Simulation summary

1. KBiTi2O6 in P4mm: r²SCAN heat of formation -2.7 eV/atom
2. ordered Mg0.75Zn0.25 in P63/mmc: r²SCAN heat of formation 0.0 eV/atom
3. BaF6InTl in F-43m: HSE06 heat of formation -2.8 eV/atom
4. BaIn2Te4 in Ama2: r²SCAN+rVV10 heat of formation -0.9 eV/atom
5. Br2F2Ir in Cmmm: rev-vdW-DF2 heat of formation -0.9 eV/atom
6. pyrochlore sodium metatantalate: r²SCAN heat of formation -2.8 eV/atom [observed: NaTaO3 (orthorhombic perovskite, Pnma): formation enthalpy = -1378 kJ/mol, or -2.856 eV/atom (powder, 298 K, oxide melt solution calorimetry with thermochemical cycle)]
7. BeV2 in I4/mmm: PBE heat of formation 0.0 eV/atom
8. pretulite (scandium(III) phosphate): r²SCAN+rVV10 heat of formation -3.2 eV/atom